Simulation summary

## HgZn3Se4 [P3m1]
PBE results
mean atomic volume: 25.3 Å³/atom

## Gd3Pt4Au7 [Pnnm]
PBE+U results
mean atomic volume: 20.7 Å³/atom

## Ta5NbC6 [P-3m1]
PBE results
mean atomic volume: 11.2 Å³/atom

## PbZnSe2 [P63mc]
PBEsol results
mean atomic volume: 29.0 Å³/atom

## ZnS [P63mc], +0.8% biaxial strain in the (0001) plane
PBEsol results
mean atomic volume: 19.4 Å³/atom
observed: unstrained ZnS (4-layer polytype, P63mc): volume 19.81 Å³/atom (diffraction)

## rock-salt TiC
PBE results
mean atomic volume: 10.2 Å³/atom
observed: volume 10.13 Å³/atom (diffraction)

## SnSi3 [Pmn21]
PBEsol results
mean atomic volume: 23.2 Å³/atom

## TaSi4C5 [R3m]
PET-OMat-S (machine-learned potential) results
mean atomic volume: 11.2 Å³/atom

## vacancy-ordered double perovskite Cs2SnCl6 [Fm-3m], -1% biaxial strain in the (001) plane
PBE results
mean atomic volume: 34.0 Å³/atom
observed: unstrained Cs2SnCl6 (Fm-3m): volume 30.97 Å³/atom (diffraction)

## PbSnSTe [R3m], +1.2% biaxial strain in the (0001) plane
PET-OMat-S (machine-learned potential) results
mean atomic volume: 30.2 Å³/atom

## Sb4P3I3 [Pm], at 2 GPa
WC results
mean atomic volume: 27.5 Å³/atom

## wurtzite CdTe [P63mc]
SevenNet-l3i5 (machine-learned potential) results
mean atomic volume: 36.4 Å³/atom
observed: CdTe (F-43m): volume 34.01 Å³/atom (diffraction)

## fluorite-type CuAl2 [Fm-3m]
PBEsol results
mean atomic volume: 15.7 Å³/atom
observed: CuAl2 (I4/mcm): volume 14.96 Å³/atom (diffraction)

## BaSrTi2O6 [Fm-3m], +1% biaxial strain in the (110) plane
PET-OMat-S+D3(BJ) (machine-learned potential) results
mean atomic volume: 12.6 Å³/atom

## Ge2BC2 [I4/mmm]
PBEsol results
mean atomic volume: 11.8 Å³/atom

## Si5C3 [Pm]
PET-MAD-S 1.6 (machine-learned potential) results
mean atomic volume: 12.6 Å³/atom

## Ti5SnN6 [C2/m], +1.5% biaxial strain in the (001) plane
GFN1-xTB (tight binding) results
mean atomic volume: 9.1 Å³/atom

## A15 V3Si [Pm-3n], at 4 GPa
PET-OMat-S (machine-learned potential) results
mean atomic volume: 12.7 Å³/atom
observed: V3Si (Pm-3n) at ambient pressure: volume 13.30 Å³/atom (diffraction)

## Cu2MgSnSe4 [I-42m]
PBEsol results
mean atomic volume: 23.7 Å³/atom

## TiO2 [P3221]
PET-OMAD-S+D3(BJ) (machine-learned potential) results
mean atomic volume: 19.3 Å³/atom
observed: TiO2 (P42/mnm): volume 10.41 Å³/atom (diffraction)

## Ti2Si3C5 [P3m1], -0.5% uniaxial strain along [0001]
PBEsol results
mean atomic volume: 11.3 Å³/atom

## PtNiGeSi [P21/m]
PET-OMat-S (machine-learned potential) results
mean atomic volume: 14.7 Å³/atom

## B2 InRh
PBE results
mean atomic volume: 17.0 Å³/atom
observed: volume 16.32 Å³/atom (diffraction)

## 2H-InAs, +1% biaxial strain in the (0001) plane
PBE results
mean atomic volume: 30.1 Å³/atom
observed: unstrained InAs (F-43m): volume 27.79 Å³/atom (diffraction)